{"compound": "Ni2CoCl5Br", "space_group": "Cm, No. 8", "method": "DFT-PBEsol", "net magnetic moment [μB/atom]": 0.8}
{"compound": "intermetallic CoNi2", "space_group": "P-3m1, No. 164", "system": "(0001) slab, 6.0 Å film", "method": "vdW-DF", "net magnetic moment [μB/atom]": 1.1}
{"compound": "TiVO4 (titanium vanadium oxide)", "space_group": "I-4m2, No. 119", "method": "DFT-PBEsol", "net magnetic moment [μB/atom]": 0.2}
{"compound": "dicobalt boride (Co2B)", "space_group": "I4/mcm, No. 140", "system": "(101) slab, 4.8 Å film", "method": "DFT (LDA)", "net magnetic moment [μB/atom]": 0.7}
{"compound": "titanium monosilicide (TiSi)", "system": "slab cut parallel to the (001) plane, about 10 Å thick, with Cu for the outermost Si", "method": "DFT (LDA)", "net magnetic moment [μB/atom]": 0.0}
{"compound": "CuFeSe2", "space_group": "P3m1", "system": "(11-20) surface, 5.9 Å film", "method": "DFT-PBE", "net magnetic moment [μB/atom]": 0.6}
{"compound": "Al", "system": "(0001) film, about 12 Å thick, with Co for the outermost Al", "method": "DFT (r2SCAN)", "net magnetic moment [μB/atom]": 0.6}
{"compound": "FeB-type manganese monoboride", "system": "(001) slab, 6.1 Å film", "method": "rev-vdW-DF2", "net magnetic moment [μB/atom]": 0.8}
{"compound": "intermetallic MoMn", "space_group": "Cmmm, No. 65", "method": "DFT-PBEsol", "net magnetic moment [μB/atom]": 0.7}
{"compound": "L11 NiCu", "space_group": "R-3m", "method": "DFT-PBE", "net magnetic moment [μB/atom]": 0.1}
{"compound": "VPtSi (vanadium platinum silicide)", "space_group": "F-43m, No. 216", "system": "(110) slab, 6.1 Å film", "method": "DFT-PBEsol", "net magnetic moment [μB/atom]": 0.2}
{"compound": "chromium sulfide bromide (CrSBr)", "system": "freestanding sheet", "method": "DFT-PBE", "net magnetic moment [μB/atom]": 1.0}
{"compound": "intermetallic PdNi4", "space_group": "R-3m, No. 166", "system": "(10-11) slab, 4.5 Å film", "method": "DFT (r2SCAN)", "net magnetic moment [μB/atom]": 0.7}
{"compound": "intermetallic Fe2CoNi", "space_group": "P4/mmm, No. 123", "system": "(110) slab, 8.1 Å film", "method": "DFT-PBEsol", "net magnetic moment [μB/atom]": 2.0}
{"compound": "intermetallic CaMnBi2", "space_group": "P4/nmm, No. 129", "system": "(100) slab, 9.1 Å film", "method": "DFT-PBE", "remark": "not the ground state", "net magnetic moment [μB/atom]": 0.8}
{"compound": "CoNiCu", "space_group": "Imm2", "system": "(100) surface, 3.7 Å film", "method": "optB88-vdW", "net magnetic moment [μB/atom]": 0.8}
{"compound": "LaMn2Ge2 (lanthanum manganese germanide)", "space_group": "I4/mmm, No. 139", "system": "(101) slab, 11.4 Å film", "method": "DFT-PBE", "net magnetic moment [μB/atom]": 1.0}
{"compound": "YFe3", "space_group": "R-3m", "method": "DFT-PBEsol", "net magnetic moment [μB/atom]": 1.4, "measured": "net moment 1.33 μB/atom (at 2 K, by SQUID magnetometry, on a polycrystal)"}
{"compound": "intermetallic Mn2Fe2Co", "space_group": "Cm, No. 8", "system": "(010) slab, 3.6 Å film", "method": "DFT (r2SCAN)", "net magnetic moment [μB/atom]": 3.0}
{"compound": "TiAl3-type Pt3V", "system": "(100) slab, 3.8 Å film", "method": "DFT (r2SCAN)", "net magnetic moment [μB/atom]": 0.3}
{"compound": "intermetallic CrAu4", "space_group": "I4/m, No. 87", "system": "(110) slab, 4.6 Å film", "method": "DFT-PBE", "net magnetic moment [μB/atom]": 0.8}
{"compound": "intermetallic CrNi3", "space_group": "P-6m2, No. 187", "method": "DFT (r2SCAN)", "net magnetic moment [μB/atom]": 0.5}
{"compound": "intermetallic Co2Pd", "space_group": "P-3m1, No. 164", "method": "DFT-PBE", "net magnetic moment [μB/atom]": 1.3}
{"compound": "alpha-sodium ferrite", "space_group": "R-3m, No. 166", "system": "(11-20) slab, 6.1 Å film", "method": "DFT-PBE", "remark": "not the ground state", "net magnetic moment [μB/atom]": 0.8}